DFT results

At the r2SCAN meta-GGA level, Sc4Ga4O11 in P1 shows a volume of 10.6 Å³/atom. According to r2SCAN meta-GGA, Cu<sub>2</sub>MgGeTe<sub>4</sub> in I-4 has a density of 5.36 g/cm³, an energy above competing phases of 38 meV/atom and a cohesive energy of 3.13 eV/atom. According to rev-vdW-DF2, Al<sub>4</sub>C<sub>2</sub>SeS in I-4 has a volume of 16.0 Å³/atom. According to DD-RSH-CAM with spin-orbit coupling, ordoñezite (zinc antimonate) has a calculated excess of the least direct gap over the band gap by DD-RSH-CAM of 0.00 eV. At the HSE06, of the electrons alone, at long wavelengths level, Ti<sub>3</sub>SnO<sub>8</sub> in P2/m shows a birefringence of 0.228 and a refractive index of 2.313. At the DFT (PBEsol) level, Mg2Hg in Pnma shows a net magnetic moment of 0.00 μB/atom. According to r2SCAN+rVV10, strontium hexafluorogermanate in R-3 has a net magnetic moment of 0.00 μB/atom. At the Boltzmann equation in r2SCAN+rVV10 level, Mg<sub>2</sub>AsN<sub>3</sub> in Cmc2<sub>1</sub> shows a share of the lattice thermal conductivity that is tunnelling between modes at 300 K by the Boltzmann equation in r2SCAN of 0.57 %, a ratio of the best direction's lattice thermal conductivity to the worst's at 300 K by the Boltzmann equation in r2SCAN of 1.28, a lattice thermal conductivity in its worst direction at 300 K by the Boltzmann equation in r2SCAN of 40.21 W/(m K), a mean width of the phonons, as a share of their frequency, at 300 K by the Boltzmann equation in r2SCAN of 0.60 % and a mean lattice thermal conductivity at 300 K by the Boltzmann equation in r2SCAN of 44.92 W/(m K). According to r2SCAN meta-GGA, Mg<sub>4</sub>Ag<sub>3</sub> in I4/mmm has a calculated band gap of 0.00 eV. At the r2SCAN with independent particles and HSE06's gap, at long wavelengths level, Zn<sub>5</sub>SeS<sub>4</sub> in I-4m2 shows a long-wave birefringence by independent particles of 0.001 and a long-wave refractive index by independent particles of 2.32. According to Boltzmann equation in the hybrid HSE06, BaZn<sub>2</sub>O<sub>3</sub> in Cmc2<sub>1</sub> (temperature: 300) has a mean lattice thermal conductivity at 300 K by the Boltzmann equation in HSE06 of 3.37 W/(m K), a lattice thermal conductivity in HSE06 at 300 K in the worst direction of 2.80 W/(m K), a ratio of the best direction's lattice thermal conductivity to the worst's at 300 K by the Boltzmann equation in HSE06 of 1.41, a mean width of the phonons, as a share of their frequency, at 300 K by the Boltzmann equation in HSE06 of 2.60 % and a share of the lattice thermal conductivity that is tunnelling between modes at 300 K by the Boltzmann equation in HSE06 of 7.00 %. At the Boltzmann equation in r2SCAN level, the dysprosium ruthenium boride DyRu2B in Pnma, #62 (temperature: 600) shows a mean width of the phonons, as a share of their frequency, at 600 K by the Boltzmann equation in r2SCAN of 1.43 % and a share of the lattice thermal conductivity that is tunnelling between modes at 600 K by the Boltzmann equation in r2SCAN of 4.45 %. At the r2SCAN+U level, manganochromite (manganese(II) chromite) shows a volume of 10.8 Å³/atom. Measurements on it find a volume of 10.72 Å³/atom (diffraction). At the r2SCAN meta-GGA level, Co2Si-type Pd<sub>2</sub>Sn shows a share of the positive part of the expansion at 300 K that modes with a negative Grüneisen parameter cancel, by r2SCAN of 0.00 % and a mean linear thermal expansion at 300 K in the full quasi-harmonic approximation by r2SCAN of 16.9 10⁻⁶/K. At the r2SCAN meta-GGA level, RaCa<sub>2</sub>O<sub>3</sub> in P-3m1 shows a volume of 16.6 Å³/atom. At the r2SCAN meta-GGA level, a (10-10)-oriented surface of NaAg<sub>3</sub>Al<sub>2</sub> in P6/mmm shows a surface energy of 0.86 J/m2.